{"compound": "Sn3Si5", "space_group": "Pm, #6", "method": "MACE-MPA-0 (machine-learned potential)", "energy of formation [eV/atom]": 0.12}
{"compound": "PbSn2O3", "space_group": "Pmmn", "method": "HSE06@PBE", "theoretical band gap [eV]": 1.06}
{"compound": "K2AlInTe4", "space_group": "I-42m", "method": "r²SCAN", "mean electron mass [m_e]": 0.32}
{"compound": "Mn3Sn", "space_group": "P63/mmc", "measured": "ordered moment 2.54 μB (single crystal, for Mn, single-crystal neutron diffraction at 300 K)", "method": "PBE", "largest spin moment on one atom [μB]": 1.703}
{"compound": "SnTiSe4", "space_group": "P2/m, #10", "system": "isolated sheet, 1-layer", "method": "MACE-MPA-0 (machine-learned potential)", "remark": "doubtful: it includes the strain energy of another functional's geometry", "energy of formation [eV/atom]": -0.68}
{"compound": "NbSb2 (niobium diantimonide)", "space_group": "C2/m, #12", "system": "(010) facet, slab thickness = 5.4 Å", "method": "r²SCAN", "remark": "doubtful: it includes the strain energy of another functional's geometry", "surface energy [J/m2]": 1.31}
{"compound": "CdMgTeSe", "space_group": "I2_12_12_1, #24", "method": "PBEsol", "mean distance from Se to its 4 nearest neighbours [Å]": 2.632}
{"compound": "Zr4C3N", "space_group": "R-3m, #166", "method": "PBE", "lattice constant a [Å]": 3.316, "lattice constant c [Å]": 32.43}
{"compound": "rock-salt zirconium mononitride", "system": "(110) facet, slab thickness = 6.4 Å", "measured": "ZrN (Fm-3m): work function 3.9 eV", "method": "PBEsol", "work function [eV]": 2.99}
{"compound": "HfTiSi4", "space_group": "F222", "system": "Ta substituting for Hf, 1 in 6", "method": "PBE", "density of states within about 0.4 eV of the Fermi level [states/eV per atom]": 0.329}
{"compound": "WSiO4", "space_group": "I-4m2, #119", "method": "HSE06@PBE", "theoretical widest gap near the Fermi level [eV]": 2.727, "theoretical gap between filled and empty levels [eV]": 2.356}
{"compound": "rhombohedral molybdenum(IV) sulfide", "system": "isolated sheet, 1-layer", "measured": "MoS2 (2H monolayer, P63/mmc): ionisation energy 6.02 eV (monolayer, UPS)", "method": "LDA", "ionization energy [eV]": 6.16}
{"compound": "rock-salt magnesia", "system": "(110) facet, slab thickness = 10.4 Å", "measured": "MgO (rocksalt, Fm-3m): electron affinity 0.85 eV (300 K)", "method": "PBEsol", "electron affinity [eV]": 2.55}
{"compound": "Pt2Sn2Se7S", "system": "isolated sheet", "method": "HSEsol", "remark": "doubtful: it includes the strain energy of another functional's geometry", "energy of mixing from SnPtS4 and SnPtSe4 as such sheets [meV/atom]": 6.847}
{"compound": "Ti4C3N", "space_group": "R-3m, #166", "system": "neutral N monovacancy (VN), vs. pure elements, 32 atoms/cell", "method": "MACE-MPA-0 (machine-learned potential)", "defect formation energy [eV]": 2.67}
{"compound": "Ga2In4P3Sb3", "space_group": "Pmm2, #25", "method": "PBEsol", "shear modulus (Hill average) [GPa]": 27.27, "Young's modulus (Hill average) [GPa]": 70.31, "Poisson's ratio (Hill average)": 0.289, "Vickers hardness (empirical estimate) [GPa]": 4.118}
{"compound": "galena (PbS)", "space_group": "Fm-3m", "system": "(110) surface, 18.8 Å film", "method": "PBEsol", "mean distance to the nearest neighbour [Å]": 2.842, "distance between the film's outermost nuclei [Å]": 16.53, "shortest distance between two atoms [Å]": 2.770}
{"compound": "Al4CuRu", "space_group": "P2_1/m, #11", "system": "(100) facet, slab thickness = 12.4 Å", "method": "PBEsol", "surface energy [J/m2]": 1.60}
{"compound": "Tl4HF3", "system": "sheet", "method": "MS2", "theoretical band gap [eV]": 1.96}
{"compound": "zinc-blende boron monophosphide", "space_group": "F-43m, #216", "system": "(110) facet, slab thickness = 14.4 Å", "method": "PBEsol", "mean distance to the nearest neighbour [Å]": 1.935, "distance between the film's outermost nuclei [Å]": 13.06, "shortest distance between two atoms [Å]": 1.889}
{"compound": "chalcopyrite copper indium selenide", "space_group": "I-42d, #122", "system": "(110) facet, slab thickness = 6.2 Å", "measured": "CuInSe2 (chalcopyrite, I-42d): electron affinity 4.58 eV (300 K)", "method": "AM05", "electron affinity [eV]": 4.25}
{"compound": "W2MoS6", "system": "isolated sheet", "method": "r²SCAN", "lattice constant a [Å]": 5.515, "height between the outermost atoms [Å]": 3.113}
{"compound": "romarchite (stannous oxide)", "measured": "a = 3.81 Å (tP4), density 6.45 g/cm³ (tetragonal, 298 K)", "method": "rev-vdW-DF2", "lattice constant a [Å]": 3.846, "lattice constant c [Å]": 4.845, "density [g/cm³]": 6.244, "mean distance to the nearest neighbour [Å]": 2.246, "mean spacing of the layers [Å]": 4.845}
{"compound": "In2ZnMg3", "space_group": "P-62m, #189", "system": "(010) facet, slab thickness = 5.0 Å", "method": "r²SCAN", "work function [eV]": 4.07}
{"compound": "SnNbTi2S8", "space_group": "P-1, #2", "method": "rev-vdW-DF2", "energy of mixing from TiSnS4 and TiNbS4 in the C2/m structure [meV/atom]": 26.11}
{"compound": "WTiN", "space_group": "P3m1, #156", "system": "(11-20) facet, slab thickness = 7.5 Å", "method": "PET-MAD-S 1.6 (machine-learned potential)", "surface energy [J/m2]": 3.06}
{"compound": "CoZnTe2", "space_group": "P-3m1", "system": "(10-10) surface, 10.9 Å film", "method": "SevenNet-l3i5 (machine-learned potential)", "surface energy [J/m2]": 0.26}
{"compound": "AlGaCu", "space_group": "F-43m, #216", "system": "neutral antisite Cu on the Ga sublattice (CuGa), vs. pure elements, 24 atoms/cell", "method": "PBE", "remark": "doubtful: it includes the strain energy of another functional's geometry", "defect formation energy [eV]": 0.35}
{"compound": "CrSi (chromium monosilicide)", "space_group": "P2_13, #198", "system": "(001) facet, slab thickness = 9.1 Å", "measured": "bulk CrSi (P213): band gap 0 eV (metallic, no gap)", "method": "r²SCAN", "remark": "doubtful", "theoretical band gap [eV]": 0.00}
{"compound": "Cs3BiSbBr9", "space_group": "P3m1", "system": "neutral Br vacancy (next to 1 Sb), 28-atom cell", "method": "LDA", "net spin moment of the cell [μB]": 1, "largest spin moment on one atom [μB]": 0.302}
{"compound": "Ta2O5 (tantalum(V) oxide)", "space_group": "Pmmn, #59", "system": "(010) facet, slab thickness = 13.1 Å", "measured": "bulk Ta2O5 (Amm2): band gap 4.0 eV (powder, diffuse reflectance)", "method": "HSE06@PBE", "theoretical band gap [eV]": 2.85}
{"compound": "SnGe3Si2N8", "space_group": "Pm, #6", "system": "Al substitutional on Ge (AlGe) (site 1 of 3), sublattice concentration 1/6", "method": "PBE", "lattice constant a [Å]": 8.084, "lattice constant b [Å]": 3.103, "lattice constant c [Å]": 8.167, "mean distance from the doped site to its 4 nearest neighbours [Å]": 1.872, "change in volume per atom [%]": 0.344}